Simulation summary

PrOBr (space group P4/nmm) was studied in r²SCAN, where its static k value equals 13. Within r²SCAN, HgAs$_{2}$O$_{6}$ (space group P$\bar{3}$1m) is found to have a static k value of 13. Within r²SCAN, MgLaB$_{3}$O$_{7}$ (space group Cmme) is found to have a static k value of 13. Within r²SCAN, HfCuKS$_{3}$ (space group Cmcm) is found to have a static k value of 27. Within r2SCAN and HSE06, Gd$_{5}$La$_{3}$O$_{12}$ (space group I2$_{1}$2$_{1}$2$_{1}$) is found to have a static k value of 16. alpha-MnMoO4-type CrVO4 (space group C2/m) was studied in r2SCAN+U and HSE06, where its static k value equals 10. chalcopyrite GaAgS$_{2}$ (space group I$\bar{4}$2d) was studied in r²SCAN, where its static k value equals 9. In the lab, it shows a static permittivity of 8.41 (average over crystal directions). Within r²SCAN, Ga$_{3}$LaBaO$_{7}$ (space group Cmm2) is found to have a static k value of 12. Within r²SCAN, K$_{3}$TmP$_{2}$O$_{8}$ (space group P2$_{1}$/m) is found to have a static k value of 9. Mn$_{6}$O$_{7}$F$_{5}$ (space group Cm) was studied in r2SCAN+U and HSE06, where its static k value equals 10. antiperovskite Mg$_{3}$AsN (space group Pm$\bar{3}$m) was studied in r²SCAN, where its static k value equals 30. Sb$_{8}$Se$_{3}$S$_{9}$ (space group P$\bar{1}$) was studied in r2SCAN and r2SCAN+rVV10, where its static k value equals 67. Within r²SCAN, TiBi$_{2}$O$_{5}$ (space group Cmc2$_{1}$) is found to have a static k value of 33. Within r²SCAN, Ca$_{2}$TiO$_{9}$P$_{2}$ (space group Cc) is found to have a static k value of 24. Within r2SCAN and HSE06, CuLi$_{2}$O$_{2}$ (space group Immm) is found to have a static k value of 7. Within r²SCAN, CuScS2 (space group P3m1) is found to have a static k value of 18. Within r²SCAN, RbAsO$_{2}$ (space group Pbcm) is found to have a static k value of 7. Within PBEsol+U, β-CrPO4 (space group Cmcm) is found to have a static k value of 8. CsAgN$_{2}$O$_{6}$ (space group C2/m) was studied in r²SCAN, where its static k value equals 7. Ge$_{3}$Te$_{2}$Se (space group P3m1) was studied in r2SCAN and r2SCAN+rVV10, where its static k value equals 88. Within r²SCAN, CaNaP$_{3}$O$_{9}$ (space group P$\bar{1}$) is found to have a static k value of 6. Experimentally, CaNaP3O9 (phase not stated) has a static permittivity of 8 (single crystal, at 1 kHz, fibre). ZnSe was studied in r²SCAN, where its static k value equals 9. Measurements on ZnSe (F-43m) find a static permittivity of 9.2 (zincblende). Na5Nd4Ge4O16F (space group I-4) was studied in r²SCAN, where its static k value equals 13. Ag$_{3}$PSe$_{4}$ (space group Pmn2$_{1}$) was studied in r²SCAN, where its static k value equals 11. Within r2SCAN and r2SCAN+rVV10, Ag$_{2}$P$_{2}$O$_{5}$F$_{2}$ (space group C2/c) is found to have a static k value of 6. Mn$_{4}$CsCl$_{9}$ (space group I4$_{1}$/a) was studied in r2SCAN+U+rVV10 and HSE06, where its static k value equals 8. BaThP$_{2}$O$_{8}$ (space group C2/c) was studied in r²SCAN, where its static k value equals 14. Within r²SCAN, Al$_{3}$Sc$_{3}$C$_{2}$O$_{5}$ (space group P6$_{3}$/mmc) is found to have a static k value of 20. Within r2SCAN and r2SCAN+rVV10, HgCdTe2 (space group Cm) is found to have a static k value of 15. double perovskite MnNiLa$_{2}$O$_{6}$ (space group P2$_{1}$/c) was studied in r2SCAN+U and HSE06, where its static k value equals 23. Within r2SCAN and r2SCAN+rVV10, Sr$_{3}$BaTe$_{4}$ (space group Pm$\bar{3}$m) is found to have a static k value of 11. Within r²SCAN, MgGeO$_{3}$ (space group Pbca) is found to have a static k value of 8. When it is measured, the static permittivity is 6.8 (polycrystal, microwave dielectric measurement).